Computed values

Q: What does r2SCAN meta-GGA give for the (11-20) surface of B3N2P in P3m1 (8.3 Å film)?
A: The electron affinity is 4.31 eV.

Task: estimate the HSE06 hybrid DFT result for the (010) face of cesium iodide CsI3 in Pnma, #62 (10.2 Å thick layer).
Answer: electron affinity 3.53 eV

Q: What does PBE+D3 give for the (001) face of low cristobalite (SiO2) (7.0 Å thick layer)?
A: The electron affinity is 4.45 eV.
In experiments on SiO2 (phase not stated), the electron affinity is 0.9 eV.

Task: estimate the RPBE result for the CuPt-ordered GaP0.5As0.5(11-20) surface in R3m, #160 (8.0 Å thick layer).
Answer: electron affinity 3.68 eV

Q: What does PBE+D3(BJ) give for the α-Ga2O3(0001) surface in R-3c, #167 (4.5 Å thick layer)?
A: The electron affinity is 3.92 eV.
In experiments on Ga2O3 (C2/m), the electron affinity is 4 eV (approximate).

Q: What does r²SCAN+D3(BJ) give for the w-AlN(10-10) surface (10.8 Å thick layer)?
A: The electron affinity is 2.74 eV.
Experiment gives AlN (P63mc) an electron affinity of 1.9 eV.

Task: estimate the AM05 result for the ordered Hf0.5Ti0.5O2(100) surface in P-42_1m, #113 (4.7 Å thick layer).
Answer: electron affinity 3.91 eV

Q: What does r2SCAN meta-GGA give for the (010) face of sinoite (Si2N2O) (11.0 Å thick layer)?
A: The electron affinity is 3.18 eV.

Q: What does revPBE+D3 give for a 2D slab of Bi2Te2Se in R-3m, #166 (2 layers thick)?
A: The electron affinity is 4.51 eV.

Q: What does DFT-LDA give for the ordered Ga0.5Al0.5N(11-20) surface in P3m1, #156 (7.9 Å thick layer)?
A: The electron affinity is 3.89 eV.

Task: estimate the GGA-PBE result for the ilmenite-type NbNaO3(10-11) surface (13.4 Å thick layer).
Answer: electron affinity 2.65 eV

Q: What does DFT-LDA give for the t-HfO2(100) surface (5.4 Å thick layer)?
A: The electron affinity is 2.49 eV.
Experiment gives HfO2 (phase not stated) an electron affinity of 2.7 eV.

Q: What does DFT-LDA give for the (10-10) surface of CdS in P63/mmc (9.9 Å film)?
A: The electron affinity is 5.24 eV.
In experiments on CdS (P63mc), the electron affinity is 4.5 eV.

Task: estimate the DFT-LDA result for a 2D slab of ε-InSe (layer count 1).
Answer: electron affinity 4.75 eV
Experimentally, InSe (layered, R3m) has an electron affinity of 4.45 eV (few layers).

Task: estimate the HSE06 hybrid DFT result for the (110) face of anatase (TiO2) (8.0 Å thick layer).
Answer: electron affinity 3.81 eV
As measured, TiO2 (anatase, I41/amd) has an electron affinity of 3.9 eV.

Task: estimate the PBE0@PBE result for a 2D slab of α-GeS (layer count 1).
Answer: electron affinity 2.71 eV
In experiments on GeS (Pnma), the electron affinity is 4.11 eV (photoemission ionisation energy minus band gap).

Q: What does r2SCAN meta-GGA give for the (010) face of lanthanum lutetium yttrium oxide LaLuY2O6 in Cm, #8 (5.5 Å thick layer)?
A: The electron affinity is 1.26 eV.

Task: estimate the HSE06@PBE result for the (010) surface of GeSi2N4 in P21/m (5.9 Å film).
Answer: electron affinity 4.09 eV

Q: What does r²SCAN+D3(BJ) give for a 2D slab of ordered In0.5Ga0.5S0.5Se0.5 in R3m, #160 (3 layers thick) (remark: doubtful)?
A: The electron affinity is 5.22 eV.

Q: What does r2SCAN meta-GGA give for the (001) surface of karrooite (MgTi2O5) in Cmcm (10.0 Å film)?
A: The electron affinity is 3.65 eV.

Q: What does HSE06 hybrid DFT give for the (100) surface of ZrO2 in P42/nmc (9.1 Å film)?
A: The electron affinity is 1.71 eV.
When ZrO2 (phase not stated) is measured, the electron affinity is 2.4 eV.

Task: estimate the GGA-PBE result for a (110) film of InP (about 8 Å thick).
Answer: electron affinity 4.03 eV

Task: estimate the HSE06 hybrid DFT result for a 2D slab of BN in P-6m2, #187 (3 layers thick).
Answer: electron affinity 0.83 eV
Experimentally, BN (cubic, F-43m) has an electron affinity of -0.3 eV.

Task: estimate the GGA-PBEsol result for the (110) face of tin platinum sulfide SnPtS4 in Imma, #74 (10.2 Å thick layer).
Answer: electron affinity 5.25 eV